Task: estimate the GGA-PBE result for a neutral calcium-site vacancy in soluble anhydrite (calcium sulfate) (space group P6₂22) (36-atom cell).
Answer: total spin magnetic moment of the cell 2 Bohr magnetons and largest local spin magnetic moment μ_spin 0.222 Bohr magnetons

Task: estimate the GGA-PBEsol result for NiCuSe2S2 (space group P2/m).
Answer: volume 16.7 Å^3/atom

Task: estimate the GGA-PBE result for Pd2HgCoO4 (space group C2/m) (remark: doubtful: it includes the strain energy of another functional's geometry).
Answer: E_f -0.37 eV atom⁻¹

Task: estimate the optB88-vdW result for Bi4Te3SSe2 (space group Pm) (remark: doubtful).
Answer: hole effective mass (harmonic mean over directions) 0.164 m0

Experiment gives KCl (Fm-3m) an ionisation energy of 8.6 eV (slow-electron absorption).
Q: What does GGA-PBEsol give for rocksalt potassium chloride (001) (6.2 Å film)?
A: The ionization potential is 6.25 eV.

Q: What does AM05 give for Mg₃ZnSSeTe₂ (space group Pm)?
A: The E_f is -0.85 eV atom⁻¹.

Q: What does GGA-PBE give for a neutral As-on-P antisite in CuPt-ordered In2PAs (space group R3m) (28-atom cell)?
A: The average nearest-neighbor outward relaxation at the defect site is 0.066 Å and the greatest distance moved by any host atom is 0.067 Å.

Task: estimate the MACE-MPA-0 (machine-learned potential) result for a (0001) slab of Cu-Sn compound Cu₃Sn (space group P6₃/mmc) (10.8 Å film).
Answer: surface energy per unit area 0.85 J/m2

Task: estimate the GGA-PBE result for CeHfO₄ (cerium hafnium oxide) (space group P4/mmm).
Answer: volume 12.2 Å^3/atom

Q: What does PBE+D3(BJ) give for a two-dimensional structure of SnSSe (space group P2/m) (3 layers)?
A: The cleaving energy is 0.35 J/m2.

Q: What does HSE give for a (101̄0) surface slab of zirconium nitride (about 8 Å thick, with Hf for the outermost Zr)?
A: The calculated electronic band gap is 0.00 eV.

Task: estimate the rVV10 result for Sn₂S₂SeTe (space group Cm).
Answer: calculated electronic band gap 0.00 eV

Task: estimate the GGA-PBEsol result for a sheet of TaVO5 (space group P21/m) (1 layer).
Answer: ionization potential 8.62 eV

Q: What does SevenNet-l3i5 (machine-learned potential) give for LuNbO4 (space group P2/c)?
A: The E_f is -3.11 eV atom⁻¹.

Q: What does GGA-PBE give for lanthanum yttrium oxide (010) (space group C2/m) (3.8 Å film)?
A: The electron affinity is 1.37 eV.

Task: estimate the GGA-PBEsol result for a (001) slab of HfTa₂Si₆ (hafnium tantalum silicide) (space group C222) (19.9 Å film).
Answer: surface energy per unit area 2.63 J/m2

Task: estimate the GGA-PBE result for GeBiTe₂ (110) (space group P2/m) (9.2 Å film) (remark: doubtful: it includes the strain energy of another functional's geometry).
Answer: surface energy per unit area 0.14 J/m2

Q: What does LDA give for Hf2TaNbC4 (space group P4/mmm) (remark: doubtful: it includes the strain energy of another functional's geometry)?
A: The E_f is -0.84 eV atom⁻¹.

Q: What does GGA-PBEsol give for titanium replacing tantalum in ferroelectric lithium tantalate (space group R3c) (1 in 8)?
A: The lattice parameter a is 5.134 Å, the c-axis length is 13.77 Å, the ⟨d⟩ from the doped site to its 6 NNs is 1.969 Å and the change in cell volume per atom is -0.469 %.

Task: estimate the HSE06@PBE result for N substituting for O (site 2 of 5) in GeSiO4 (space group C2) (1 in 24) (remark: doubtful).
Answer: calculated largest E_g near the Fermi energy 3.228 eV

As measured, TaC (Fm-3m) has a volume of 11.04 Å³/atom (diffraction).
Q: What does LDA give for B1 tantalum carbide?
A: The volume is 10.7 Å^3/atom.

As measured, bulk Cr (Im-3m) has a band gap of 0 eV (a metal, no gap).
Q: What does GGA-PBEsol give for chromium (111) (space group Im3̄m) (11.4 Å film)?
A: The calculated electronic band gap is 0.00 eV.

Q: What does GGA-PBE give for a (010) slab of Ag-Al compound AgAl₃ (space group P2/c) (11.5 Å film)?
A: The surface energy per unit area is 0.78 J/m2.

Task: estimate the PET-OMat-S (machine-learned potential) result for Pb₃S₂Se (space group P3̄m1).
Answer: isotropic shear modulus μ (Hill approximation) 25.10 GPa, isotropic Young's modulus in the Voigt–Reuss–Hill (VRH) scheme 64.15 GPa, elastic modulus C11 79.79 GPa, elastic modulus C12 26.27 GPa, elastic modulus C13 38.18 GPa and elastic modulus C33 68.42 GPa